Calculated properties

Formula & Space group & Case & Functional & Remark & Cell volume per atom [A^3/atom] & measured \\
\hline
4H-ZnS & - & - & Stillinger-Weber (force field) & - & 19.7 & volume = 19.81 Å³/atom (4-layer polytype, diffraction) \\
CsSnI$_{2}$Br & Pmmm, no. 47 & - & DFT-PBEsol & - & 42.4 & - \\
Cd4SSeTe2 & Pm & - & DFT-PBE & - & 31.8 & - \\
TaNbW4 & Cmme & 2 + 2 superlattice & vdW-DF-C09 & - & 16.3 & - \\
Ga$_{2}$SbAs & Pmn2$_{1}$, no. 31 & (2,2) superlattice & DFT-PBE & - & 26.9 & - \\
BaSrF4 & P4/mmm & 1 + 1 superlattice & PET-MAD-S 1.6+D3(BJ) (machine-learned potential) & - & 17.8 & - \\
4H-Ag & P63/mmc & - & DFT-PBE & - & 17.8 & volume = 18.04 Å³/atom (diffraction) \\
Nb$_{4}$CNO$_{2}$ & R$\bar{3}$m, no. 166 & (2,2) superlattice & MACE-MPA-0 (machine-learned potential) & doubtful: it relaxed to a cell whose proportions differ from the given one's by over 8% & 11.5 & - \\